compound	space group	case	theory	remark	electron affinity [eV]	experimental value
(001)-oriented indium monoiodide surface	Cmcm	d<sub>slab</sub> = 14.1 Å	BLYP	-	3.26	-
(100)-oriented beta-copper(I) aluminate surface	-	d<sub>slab</sub> = 13.0 Å	PBEsol+U	-	4.20	-
(101)-oriented rutile-type silicon dioxide surface	-	d<sub>slab</sub> = 4.5 Å	DFT (PBEsol)	-	2.30	SiO2 (amorphous): electron affinity 0.9 eV (298 K)
(11-20)-oriented PbCdSSe surface	R3m	d<sub>slab</sub> = 8.3 Å	r2SCAN+rVV10	-	3.47	-
WSeTe	P-3m1	sheet, 1 layer	HSE06@PBE	doubtful	3.52	-
α-GeSe	Pnma	sheet, 2 layers	DFT-LDA	-	3.85	GeSe (Pnma): electron affinity 4.27 eV (ionisation energy less the band gap)
(11-20)-oriented K<sub>2</sub>PtC<sub>2</sub> surface	P-3m1	d<sub>slab</sub> = 7.6 Å	DFT (PBEsol)	-	2.36	-
(110)-oriented rock-salt NaCl surface	-	d<sub>slab</sub> = 6.0 Å	DFT (PBE)	-	2.08	NaCl (rock salt, Fm-3m): electron affinity 0.5 eV (single crystal, from lowering of Na work function at Na colloids in NaCl, photoconductivity versus photoemission threshold)
(11-20)-oriented SnGeSSe surface	R3m	d<sub>slab</sub> = 6.0 Å	r2SCAN meta-GGA	-	4.14	-
(010)-oriented In<sub>4</sub>P<sub>2</sub>AsSb surface	Cm	d<sub>slab</sub> = 4.4 Å	DFT (PBE)	-	3.60	-
(110)-oriented zinc-blende Sn<sub>0.5</sub>Ge<sub>0.5</sub> surface	-	slab thickness 8.6 Å, H-passivated	DFT (PBE)	-	3.98	-
(11-20)-oriented sodium bismuth disulfide surface	R-3m	d<sub>slab</sub> = 8.0 Å	PBE+D3(BJ)	-	2.90	-
(100)-oriented ordered Ge<sub>0.5</sub>Si<sub>0.5</sub>O<sub>2</sub> surface	Cmmm	d<sub>slab</sub> = 6.1 Å	PBE+D3	-	5.34	-
(10-10)-oriented Cu<sub>2</sub>InGaO<sub>4</sub> surface	P-3m1	d<sub>slab</sub> = 8.2 Å	rSCAN	-	4.52	-
Pb2TeS	R-3m	(11-20) surface, 8.7 Å film	HSE06 hybrid DFT	-	3.32	-
(11-20)-oriented B<sub>2</sub>NP surface	P3m1	d<sub>slab</sub> = 8.6 Å	HSE06 hybrid DFT	-	3.48	-